Simulation summary

Compound, Space group, Case, Method, Remark, Result, measured
Fe2Pd5Pt, I4/mmm, -, PBEsol+DMFT, -, largest lasting magnetic moment of any d shell in the paramagnetic regime 2.982 Bohr magnetons; highest instantaneous on-site magnetic moment of the d electrons 3.095 Bohr magnetons, -
Pd4Te, P-421c, -, optB88-vdW, -, calculated band gap Eg 0.00 eV, -
Al4Ga4P3As4Sb, Pm, -, LAK, doubtful: it includes the strain energy of another functional's geometry, enthalpy of formation -0.51 eV per atom, -
AlSiP, R3m, +2.25% biaxial strain in the (11-20) plane, r2SCAN, -, ε⊥ (normal to the (11-20) plane) -1.119 %, -
PtAg3, Pm-3m, +2% (111) biaxial strain, LDA, doubtful, Fermi-surface average of vF 8.957 10⁵ m/s, -
Pd4AlGa3, Im-3m, -, LDA, -, density of states within about 0.4 eV of the Fermi energy 0.359 states/eV per atom, -
MgGa, Cmmm, -, r2SCAN, doubtful, "direction-averaged Drude plasma frequency 8.277 eV; bulk resistivity × MFP, directional mean 9.933 10⁻¹⁶ Ω m²", -
RbY2AgS4, P-6m2, -, PET-OMAD-S (machine-learned potential), -, enthalpy of formation -1.60 eV per atom, -
Mg2SiO4, Cmc21, at 5 GPa, MS1, -, V/N 8.5 Å³ per atom, "Mg2SiO4 (Pnma) at ambient pressure: volume = 10.33 Å³/atom (298 K, diffraction)"
KLiSnS2, C2/m, at p = 2 GPa, HSE06, without LO-TO splitting, highest Γ-point phonon frequency 481 cm⁻¹, -
Ca2BeSbBi, Cmc21, -, PBEsol, -, enthalpy of formation -0.63 eV per atom, -
Sr4SnPbO8, C2/m, -, PBEsol, -, "frequency of the lowest Γ-point optical mode (negative values denote imaginary frequencies) -65.58 cm⁻¹; orientationally averaged electronic relative permittivity εr,∞ 4.356; mean long-wavelength refractive index 2.087", -
CoNi3Cu2In2, Fmmm, -, PBEsol, -, density of states within about 0.4 eV of the Fermi energy 0.860 states/eV per atom; spin polarization near the Fermi level -31.20 %; modulus of rigidity (Hill average) 63.93 GPa; Hill-averaged Young's modulus 169.7 GPa; max. Γ phonon freq. (computed cell) 270.2 cm⁻¹; maximum site-projected spin moment 0.741 Bohr magnetons, -
FeCo2Ga, Fm-3m, "+2.4% biaxial strain in the (001) plane, other dimensions held", PBEsol, -, frequency of the lowest Γ-point optical mode (negative values denote imaginary frequencies) 195.2 cm⁻¹, -
LaAg2GeSi, I4mm, "ε_biax = +2.4% in the (001) plane, all other strains zero", PBEsol, without LO-TO splitting, highest Γ-point phonon frequency 334 cm⁻¹, -
ScNi4Cu, F-43m, at 4 GPa, HSE06, without LO-TO splitting, highest Γ-point phonon frequency 407 cm⁻¹, -